We ran DFT (PBEsol) on Cs₃SeO₄F (#215) (remark: doubtful: two programs disagree under PBEsol; without LO-TO splitting) and found that its top zone-centre optical mode is 818 1/cm.
When TaVSi2P2 (P4mm) (on the lattice of TaVSi2As2) is calculated with hybrid DFT (HSE06) (remark: without LO-TO splitting), the top zone-centre optical mode is 454 1/cm.
When TiHf₂GeO₈ (#21) (cell parameters taken from Hf₂SnGeO₈) is calculated with DFT (r2SCAN) (remark: without LO-TO splitting), the top zone-centre optical mode is 810 1/cm.
We ran DFT (PBEsol) on NiZr₂Hf (#123) (cell parameters taken from HfZr₂Pd) (remark: without LO-TO splitting) and found that its top zone-centre optical mode is 171 1/cm.
We ran PET-OMAD-S (machine-learned potential) on rock-salt MgS (Fm-3m) (remark: without LO-TO splitting) and found that its top zone-centre optical mode is 250 1/cm. In the lab, it shows a highest zone-centre phonon of 240 cm⁻¹ (infrared spectroscopy).
We ran DFT (r2SCAN) on Cu₄NbIn (#216) (remark: without LO-TO splitting) and found that its top zone-centre optical mode is 319 1/cm.
We ran hybrid DFT (HSE06) on Al₂Nb₃ (#127) (remark: without LO-TO splitting) and found that its top zone-centre optical mode is 481 1/cm.
We ran DFT (PBEsol) on ZnIrTiMg (#216) (remark: without LO-TO splitting) and found that its top zone-centre optical mode is 316 1/cm.
We ran DFT (r2SCAN) on Cu₂MgSiS₄ (#121) (+0.75% (001) biaxial strain) (remark: without LO-TO splitting) and found that its top zone-centre optical mode is 498 1/cm.
When Sc2InAl2N5 (C2/m) (+2% biaxial strain in the (001) plane) is calculated with DFT (r2SCAN) (remark: without LO-TO splitting), the top zone-centre optical mode is 736 1/cm.
We ran DFT (r2SCAN) on TaScN₂O (#46) (remark: without LO-TO splitting) and found that its top zone-centre optical mode is 936 1/cm.
When AlFeBiLaO₆ (#146) is calculated with DFT (r2SCAN) (remark: not the ground state; without LO-TO splitting), the top zone-centre optical mode is 712 1/cm.
We ran SevenNet-l3i5 (machine-learned potential) on Pb₂BeMgAs₄ (#82) (remark: without LO-TO splitting) and found that its top zone-centre optical mode is 496 1/cm.
We ran hybrid DFT (HSE06) on GaIn₄P₅ (#82) (uniaxially strained by -1.5% along [100]) (remark: without LO-TO splitting) and found that its top zone-centre optical mode is 360 1/cm.
When VRuNi2 (P4/mmm) is calculated with SOGGA (remark: without LO-TO splitting), the top zone-centre optical mode is 282 1/cm.
When Ti₂Ge₅C₇ (#160) (+2.4% (0001) biaxial strain) is calculated with DFT (PBEsol) (remark: without LO-TO splitting), the top zone-centre optical mode is 748 1/cm.
When In₄P₂AsSb (#156) is calculated with DFT (r2SCAN) (remark: without LO-TO splitting), the top zone-centre optical mode is 318 1/cm.
When La2Te3 (R-3c) is calculated with DFT (r2SCAN) (remark: without LO-TO splitting), the top zone-centre optical mode is 137 1/cm.
When AuZr₆P₂ (#189) is calculated with PET-OMat-S (machine-learned potential) (remark: without LO-TO splitting), the top zone-centre optical mode is 279 1/cm.
When AlMn₃Cr₂ (#123) (under 20 GPa) is calculated with DFT (r2SCAN) (remark: without LO-TO splitting), the top zone-centre optical mode is 441 1/cm.
We ran DFT (LDA) on Ga₄B₂As₃Sb₃ (#156) (remark: without LO-TO splitting) and found that its top zone-centre optical mode is 638 1/cm.
We ran DFT (PBEsol) on RbLi2InBr5Cl (P1) (at 2 GPa) (remark: without LO-TO splitting) and found that its top zone-centre optical mode is 319 1/cm.
We ran DFT (r2SCAN) on MgBaSe₂ (#63) (remark: without LO-TO splitting) and found that its top zone-centre optical mode is 319 1/cm.
When SnPb₃S₄ (#166) is calculated with PET-OMAD-S (machine-learned potential) (remark: without LO-TO splitting), the top zone-centre optical mode is 220 1/cm.
We ran DFT (PBEsol) on TiSiC₂ (#156) (under 12 GPa) (remark: without LO-TO splitting) and found that its top zone-centre optical mode is 795 1/cm.
We ran PET-OMat-S (machine-learned potential) on Ga₃In₂As₅ (#44) (remark: without LO-TO splitting) and found that its top zone-centre optical mode is 243 1/cm. As measured, In0.4Ga0.6As (alloy, F-43m) has a highest zone-centre phonon of 260 cm⁻¹ (far-infrared reflectivity).
We ran DFT (PBEsol) on ReB2-type RuB₂ (#194) (uniaxially strained by -1% along [0001]) (remark: without LO-TO splitting) and found that its top zone-centre optical mode is 716 1/cm.
When InCa₃N (#221) is calculated with DFT (PBEsol) (remark: without LO-TO splitting), the top zone-centre optical mode is 278 1/cm.
We ran Stillinger-Weber (force field) on CdHg5Te6 (P3m1) (+1.6% uniaxial strain along [0001]) (remark: without LO-TO splitting) and found that its top zone-centre optical mode is 196 1/cm.
When HfTiPd2W2 (Imm2) (+2.25% uniaxial strain along [010], other dimensions held) is calculated with PET-OMat-S (machine-learned potential) (remark: without LO-TO splitting), the top zone-centre optical mode is 264 1/cm.
When Ag₃CuTi₂ (#187) (+1.5% (112̄0) biaxial strain) is calculated with DFT (PBEsol) (remark: without LO-TO splitting), the top zone-centre optical mode is 217 1/cm.
We ran r2SCAN+D3(BJ) on AgNa₂AsO₄ (#82) (remark: without LO-TO splitting) and found that its top zone-centre optical mode is 789 1/cm.